First-principles data

As measured, CdTe (P63mc) has a band gap of 1.47 eV (film, UV-Vis absorption). PBEsol+D3(BJ) predicts that hexagonal CdTe (11-20) (9.3 Å film) has a calculated direct band gap of 1.857 eV.

r2SCAN+rVV10 predicts that monoclinic AlB2N2P (space group Cm) has a bulk elastic modulus of 83 GPa.

r2SCAN meta-GGA predicts that tetragonal TiZrPb2O6 (space group P4mm) has a volume of 13.8 Å^3/atom.

DFT (PBEsol) gives orthorhombic NiCoRu2 (110) (space group Pmmm) (4.2 Å film) a work function of 5.23 eV.

r2SCAN meta-GGA predicts that tetragonal VTi2N3 (space group I4/mmm) has a cell parameter a of 2.965 angstrom, a c of 12.64 angstrom, a calculated density of 5.642 g/cm^3, a mean nearest-neighbour distance of 2.062 angstrom and a min. internuclear distance of 2.025 angstrom.

DFT (PBE) gives neutral I on the Cl site in rhombohedral ordered LiCl0.5I0.5 (space group R-3m) (28-atom cell, from the pure elements) a formation energy E_f of 1.07 eV.

PET-OMAD-S (machine-learned potential) gives trigonal ZnCd2MgS4 (space group P3m1) a stiffness matrix element C44 of 16.36 GPa, a νH of 0.359, a polycrystalline longitudinal sound velocity of 4.651 km/s, a polycrystalline shear wave velocity of 2.182 km/s and a Debye temperature from elastic constants of 257.9 K.

PBE+D3(BJ) predicts that substitutional H on the O site in tetragonal SnO (under -0.75% of biaxial strain in the (001) plane, 5% H) has a cell parameter a of 3.808 angstrom, a c of 4.714 angstrom, an average distance from the dopant site to its 4 nearest neighbors of 2.290 angstrom and a change in average atomic volume of -1.431 %.